At the HSE06 level, Ba1 Fe2 Se3 (space group #62) shows a calculated band-gap energy of 2.0 eV. As measured, Ba1 Fe2 Se3 (Pnma) has a band gap of 0.25 eV (single crystal, 300 K, optical conductivity onset from reflectivity). According to BLYP, Ba3 Ni1 O9 Ta2 (space group #164) has a calculated band-gap energy of 1.6 eV. At the MS2 level, spinel Ag2WO4 shows a ΔHf of -1.2 eV/atom. Measurements on Ag2WO4 (phase not stated) find a formation enthalpy of -221.2 kcal/mol, or -1.37 eV/atom (298 K). At the AM05 level, FeB-type HfSi (space group Pnma) shows an a-axis length of 6.816 angstrom, a b lattice parameter of 3.755 angstrom and a unit cell dimension c of 5.200 angstrom. Measurements on HfSi (Pnma) find a = 6.889, b = 3.772, c = 5.223 Å (diffraction, on the paper's own axes). According to PBE+D3, α-MoO3 (space group #62) (remark: D3 may have made this false; without LO-TO splitting) has a highest Γ-point phonon frequency of 1030 cm^-1. In experiments on it, the highest zone-centre phonon is 1000 cm⁻¹ (298 K, b_u Mo-O1 stretch, infrared spectroscopy). According to rev-vdW-DF2, half-Heusler ZrNiSn has a c33 of 243 GPa, a c44 of 67.9 GPa and a c66 of 67.9 GPa. According to OFR2, hauerite (MnS2) (space group #205) has an a-axis length of 5.945 angstrom. Experimentally, MnS2 (Pa-3) has a = 6.101 Å (pyrite, 301 K, X-ray diffraction). According to r²SCAN0, double perovskite Ba2ZnWO6 has an electronic part of the relative permittivity (εel) of 4.13. According to vdW-DF2, beta-RuP4 (space group P-1) has a calculated band-gap energy of 1.0 eV. As measured, RuP4 (P-1) has a band gap of 0.64 eV (h, triclinic, powder, 400 to 550 K, thermal gap, twice the resistivity activation energy, resistivity vs temperature). According to vdW-DF2, ScPd (space group Pm-3m) has a ΔHf of -0.9 eV/atom. Experimentally, it has a formation enthalpy of -179 kJ/mol, or -0.926 eV/atom. At the BLYP level, diamond cubic Si (space group Fd-3m) shows a c33 of 145 GPa, a c44 of 74.8 GPa and a c66 of 74.8 GPa. Experimentally, it has a C33 of 166.1 GPa (single crystal, sample axes, axes 1 and 2 not cube axes, laser ultrasonics group velocity) and a C44 of 79.6 GPa (single crystal, 298 K, adiabatic). At the r²SCAN0 level, rock-salt LiCl shows an a-axis length of 5.093 angstrom. Experimentally, it has a = 5.14 Å (rock-salt, 323 K, salt in PDMS foam, dry N2, partly dehydrated, in situ XRD).